Calculated properties

NaSn2SbS4 [Cm] by r2SCAN → formation energy -0.6 eV per atom
K4SCl2 [R-3m] by HSE06 → calculated band gap 3.6 eV
Ge3Si [I-42d], temperature: 300 by Boltzmann equation in PBEsol → mean lattice thermal conductivity in PBEsol at 300 K 40.5 W/(m K)
BeGeN2 [Pmc21] by r²SCAN, with polar phonons by Feynman's polaron → mass of the electrons' large polaron 0.339 mₑ, mass of the holes' large polaron 1.341 mₑ
KBaBi [P-62m] by r²SCAN+rVV10 → formation energy -0.8 eV per atom
Li5OBr3 [Immm] by PBE0 → volume 16 Å³ per atom
Li2SO4·H2O [P1] by PBEsol → largest longitudinal piezoelectric stress coefficient 0.62 C/m², largest longitudinal piezoelectric strain coefficient 12.5 pC/N, largest longitudinal piezoelectric voltage coefficient 233.1 mV m/N, largest piezoelectric shear coefficient 25.6 pC/N, hydrostatic piezoelectric coefficient 6.3 pC/N, largest coupling of a longitudinal thickness vibration 11.7 %
Nb3Se4 [P6_3/m] by r2SCAN → formation energy -1.0 eV per atom
brucite Mg(OH)2 [P-3m1] by r²SCAN+rVV10 → mean electron effective mass 0.46 electron masses
LiScSe2 [R-3m] by r²SCAN+rVV10 → density 4.29 g/cm³, energy above competing phases -70 meV/atom, cohesive energy 4.65 eV/atom
Ti2O3 [P-4m2] by PBEsol → calculated band gap 0.0 eV [expt.: Ti2O3 (corundum, R-3c): band gap = 0.1 eV (approximate, low-temperature insulating phase)]
TlOCN [Ima2] by r²SCAN+rVV10 (remark: without LO-TO splitting) → highest zone-center phonon frequency 2164 cm⁻¹
SbAsSe3 [R3m] by HSE06 → calculated band gap 0.8 eV
Ti2TaAl [Fm-3m] by PBE → volume 17 Å³ per atom
CaMgZr2N4 [I-4m2] by r2SCAN → electronic permittivity 8.84, lowest optical vibration at Γ 20 cm⁻¹, highest vibration at Γ, with the longitudinal shift 655 cm⁻¹, lowest polar vibration 20 cm⁻¹
ScInS2 [R-3m] by r²SCAN+rVV10 → net magnetic moment 0.0 μB per atom
NaCuCO3 [P2_1/m] by r²SCAN+rVV10 with independent particles and HSE06's gap, where absorption reaches 1 per μm (remark: 0.48 eV above the gap) → photon energy at which absorption reaches 1 per μm 3.58 eV
Ca2AgAl7 [P4mm] by PBEsol → formation energy -0.2 eV per atom
Lu4SnCN2 [P3m1] by r2SCAN → density 10.64 g/cm³, cohesive energy 6.05 eV/atom, states at Fermi level 0.19 per eV per atom
Cs3CdBr5 [I4/mcm] by r²SCAN+rVV10 → density 4.31 g/cm³, energy above competing phases 12 meV/atom, cohesive energy 2.97 eV/atom
ordered CaMg0.5Cd0.5 [Fm-3m] by r2SCAN → formation energy -0.2 eV per atom
TbCd [Pm-3m] by r2SCAN → volume 26 Å³ per atom [expt.: volume = 26.03 Å³/atom (diffraction)]
HfTiBe2 [Fm-3m] by anisotropic Eliashberg theory in PBEsol → superconducting temperature by anisotropic Eliashberg theory 0.0 K
Hg4I [P6/mmm] by r²SCAN+rVV10 → volume 32 Å³ per atom
Hg2Mo3Te3 [Cmcm] by r²SCAN+rVV10 → density 8.21 g/cm³, cohesive energy 3.54 eV/atom, states at Fermi level 0.311 per eV per atom
Zn2(NH2)F3 [P21/m] by DD-r²SCANH with spin-orbit coupling → calculated band gap 6.2 eV
HfCuSiAs [P4/nmm] by PBEsol with the coupling to phonons → Sommerfeld coefficient γ 1.79 mJ/(mol K²)
CrP2 [Cmc2_1] by PBEsol, quasi-harmonic to first order → mean linear thermal expansion at 300 K by PBEsol 6.8 10⁻⁶/K, mean linear thermal expansion from 300 to 1000 K by PBEsol 8.0 10⁻⁶/K, mean Grüneisen parameter at 300 K by PBEsol 1.34, thermal pressure coefficient at 300 K by PBEsol 3.61 MPa/K
KCuAl2Se4 [Ama2] by HSE06 → calculated band gap 2.7 eV
Ru2RhPt4H [I4/mmm] by r2SCAN → density 17.29 g/cm³, energy above competing phases 79 meV/atom, cohesive energy 5.34 eV/atom, states at Fermi level 1.10 per eV per atom
SrMnSbF [P4/nmm] by r2SCAN → density 5.32 g/cm³, energy above competing phases -44 meV/atom, cohesive energy 4.17 eV/atom
DyHgPb [P-62m] by r2SCAN (remark: 4f moments left out) → net magnetic moment 0.0 μB per atom